Calculated properties

1. CoPtAl₂ in No. 123: PET-OMat-S (machine-learned potential) lowest optical-branch frequency at the BZ center (negative for an imaginary mode) 120.5 cm^-1
2. CdNiCl₄, atomically thin sheet: r2SCAN+rVV10 IP 7.7 eV
3. ZrGeTe in No. 129: DFT-PBE (remark: without LO-TO splitting) highest phonon wavenumber at q = 0 (without LO–TO splitting) 227 cm^-1
4. sphalerite (ZnS): DFT-PBE ΔEf -0.8 eV per atom; vs experimental value: formation enthalpy -205 kJ/mol, or -1.06 eV/atom (zincblende, 298 K)
5. NbNiSi in No. 216: DFT-PBE C44 74.63 GPa, Poisson's ratio (Voigt–Reuss–Hill average) 0.325, aggregate compressional wave velocity VP 6.417 km/s, transverse sound velocity vt of the polycrystalline aggregate 3.271 km/s, Debye temperature (elastic) 440.6 K
6. InAlPBi in Pmm2: revPBE+D3(BJ) (remark: without LO-TO splitting) highest phonon wavenumber at q = 0 (without LO–TO splitting) 372 cm^-1
7. CoNiCu in No. 107, uniaxial [110] strain of +0.5%: DFT-PBEsol electronic DOS in a window of about ±0.2 eV centered on the Fermi energy 0.871 states/eV per atom, Fermi-surface average of vF 3.246 10⁵ m/s, spin polarization ratio near the Fermi energy -63.71 %, maximum spin magnetic moment on a single atom 1.668 Bohr magnetons, strain energy 0.133 meV/atom, uniaxial normal stress (compression negative) 0.776 GPa
8. Ga₃P₂As in No. 156: DFT-PBEsol lowest optical-branch frequency at the BZ center (negative for an imaginary mode) 61.34 cm^-1
9. 2H-Ag, uniaxial [0001] strain of -1%: DFT-PBE electronic DOS in a window of about ±0.2 eV centered on the Fermi energy 0.294 states/eV per atom, strain energy 0.690 meV/atom, uniaxial normal stress (compression negative) -1.173 GPa
10. GeZrO₄ in No. 65: DFT (LDA) volume per atom 11 Å3/atom; vs experimental value: GeZrO4 (I41/a): volume 10.41 Å³/atom (diffraction)
11. 1T-PdTe₂: r2SCAN+rVV10 electronic DOS in a window of about ±0.2 eV centered on the Fermi energy 0.470 states/eV per atom
12. GeSb₂Te₄, atomically thin sheet: DFT-HSE06 (remark: doubtful) IP 4.8 eV
13. SbAuPdSn in No. 156: DFT-r2SCAN volume per atom 22 Å3/atom
14. GeCr₄O₇ in No. 173: PBE+U maximum spin magnetic moment on a single atom 3.490 Bohr magnetons
15. RbZn2Al2 in I4/mmm: DFT (LDA) (remark: without LO-TO splitting) highest phonon wavenumber at q = 0 (without LO–TO splitting) 247 cm^-1
16. β1-NiZn, uniaxial [110] strain of -0.5%: DFT-PBE calculated Eg 0.0 eV
17. SnWO₅ in No. 107: DFT-PBE (remark: doubtful) reciprocal of the direction-averaged inverse hole effective mass 1.550 m₀
18. GeS₂, atomically thin sheet, uniaxially strained in-plane by +3%, normal to a shortest lattice vector: DFT-r2SCAN calculated Eg 1.6 eV
19. hexagonal Li₃P: DFT-PBEsol (remark: doubtful) average nearest-neighbor distance 2.458 angstrom, c-axis lattice parameter 7.505 angstrom, average distance from the Li site to its first coordination shell 2.820 angstrom; vs experimental value: a = 4.273, c = 7.595 Å (Na3As type)
20. Ba₂TiSnO₆ in No. 123, -0.8% (100) biaxial strain: DFT-PBEsol calculated Eg 1.8 eV
21. Re₃S₄Cl in No. 2, +1.5% (001) biaxial strain: DFT (LDA) reciprocal of the direction-averaged inverse hole effective mass 0.821 m₀
22. Hf₄S₃Se₃Te₂ in No. 6: DFT (LDA) (remark: doubtful: it includes the strain energy of another functional's geometry) ΔEf -1.3 eV per atom
23. Li₂S in No. 225, using the Li₂Se cell parameters: PET-OMAD-S+D3(BJ) (machine-learned potential) bulk elastic modulus 26 GPa; vs experimental value: unstrained Li2S (Fm-3m): bulk modulus 41 GPa
24. diamond (C), +0.75% (111) biaxial strain: PBE+D4 strain energy 2.464 meV/atom, average in-plane normal stress (+ tensile, − compressive) 9.132 GPa